Simulation summary

Within DFT (r2SCAN), a neutral Nb vacancy in TaNb2Co9 [P4/mmm] (48-atom cell) is found to have a mean density of states in a window of roughly ±0.4 eV centred on E_F of 0.681 states/eV per atom, a spin polarization near the Fermi level of -74.05 %, a total magnetic moment per cell of 26.61 μB and a maximum atom-resolved spin moment of 1.419 μB.
an AlIn4Ti5(101) slab [P4/mmm, tetragonal] (8.7 Å film) was studied in DFT (LDA), where its calculated energy band gap equals 0.00 eV.
a BaGd2O5Pd(101) slab [P4/mbm, tetragonal] (6.5 Å film) was studied in DFT (r2SCAN), where its maximum atom-resolved spin moment equals 6.924 μB.
Experiment gives Ni (Fm-3m) a work function of 5.2 eV (typical value). a hexagonal close-packed Ni(11-20) slab (6.1 Å film) was studied in DFT (PBEsol), where its E_vac − E_F equals 4.68 eV.
Within DFT (r2SCAN), a Ge2Hf3(101) slab [P4/mbm, tetragonal] (4.9 Å film) is found to have a specific surface energy of 2.19 J/m^2.
Within rev-vdW-DF2, a neutral W vacancy (site 2 of 2) in VW4Si10 [Fmmm] (45-atom cell) is found to have a mean density of states in a window of roughly ±0.4 eV centred on E_F of 0.255 states/eV per atom.
Within SOGGA, a Co2Ge2Tm(100) slab [I4/mmm, tetragonal] (3.9 Å film) is found to have a specific surface energy of 1.88 J/m^2.
Within DFT (PBEsol), N_{O} (next to 1 Nb and 2 V) in NbO4V [I-4m2, tetragonal] (1 in 20) is found to have a spin polarization near the Fermi level of 69.71 %, a total magnetic moment per cell of 6.042 μB and a maximum atom-resolved spin moment of 1.275 μB.
an OSc2(101) slab [I41/amd, tetragonal] (11.9 Å film) was studied in DFT (LDA), where its E_vac − E_F equals 3.20 eV.
Within hybrid DFT (HSE06), Br4I2Rb2Ti [C2/m, monoclinic] is found to have an enthalpy of formation of -1.56 eV/atom.
Within DFT (r2SCAN), As_{Te} (site 1 of 2) in Cu2SSiTe3Zn [Cm, monoclinic] (1 in 12) is found to have a lattice parameter along the a axis of 8.021 Å, a b of 8.207 Å, a unit-cell parameter c of 7.006 Å, an avg. dopant–NN distance (4 neighbors) of 2.379 Å and a ΔV/V (per-atom volumes) of -1.607 %.
a S2Se2V5(001) slab [C2/m, monoclinic] (6.4 Å film) was studied in DFT (r2SCAN) (remark: doubtful), where its specific surface energy equals 0.49 J/m^2.
GePrRu [P4/nmm, tetragonal] was studied in hybrid DFT (HSE06), where its magnetization M equals 0.86 μ_B/atom.
O4ScTa [P21, monoclinic] was studied in DFT (r2SCAN), where its effective mass of electrons equals 2.24 m_e.
Within optB88-vdW, Sn_{Al} (9-fold site) in Al5Pd [I4/mcm, tetragonal] (1 in 40) is found to have a mean density of states in a window of roughly ±0.4 eV centred on E_F of 0.258 states/eV per atom.
A (0001)-oriented slab of Ti3W4 (about 13 Å thick ({111} on the underlying cubic axes), with Re for the outermost W) was studied in DFT (PBEsol), where its mean nearest-neighbour (NN) spacing equals 2.594 Å, its separation of the outermost nuclei along the surface normal equals 11.06 Å and its first-neighbor distance from a substitutional site to the film's host atoms equals 2.373 Å.
Measurements on Fe3Ge (Pm-3m) find an ordered moment of 2.2 μB (for Fe, by magnetisation measurements). Within PBEsol+SOC, L12 Fe3Ge is found to have a mean density of states in a window of roughly ±0.4 eV centred on E_F of 0.969 states/eV per atom, a maximum atom-resolved spin moment of 2.195 μB and a magnitude of the largest atomic orbital magnetic moment of 0.065 μB.
Within DFT (PBEsol), Al_{Au} in bcc Au (1 in 32) is found to have a mean density of states in a window of roughly ±0.4 eV centred on E_F of 0.287 states/eV per atom.
Ce substituting for Mo (site 1 of 2) in MoN [P63/mmc] (1 in 16) was studied in HSEsol, where its mean density of states in a window of roughly ±0.4 eV centred on E_F equals 0.287 states/eV per atom.
BrCl3Cs2Sn [I4mm, tetragonal] was studied in DFT (PBEsol), where its bulk modulus B equals 18 GPa.
Gd2NbO8Ta [P2, monoclinic] was studied in BEEF-vdW (remark: doubtful: it includes the strain energy of another functional's geometry), where its mixing energy relative to GdTaO4 and GdNbO4 in the P2/c structure equals 0.376 meV per atom.
Within DFT (r2SCAN), Sb_{Mo} in Al5Mo [P6322, hexagonal] (1 in 8) is found to have a mean density of states in a window of roughly ±0.4 eV centred on E_F of 0.308 states/eV per atom.
Co5Fe2MnPd [Cm, monoclinic] was studied in DFT (PBEsol) (remark: doubtful), where its calculated energy band gap equals 0.00 eV.
a Ba2Bi2Sn(100) slab [P4/mbm, tetragonal] (21.0 Å film) was studied in DFT (PBEsol) (remark: doubtful), where its mean density of states in a window of roughly ±0.2 eV centred on E_F equals 0.485 states/eV per atom.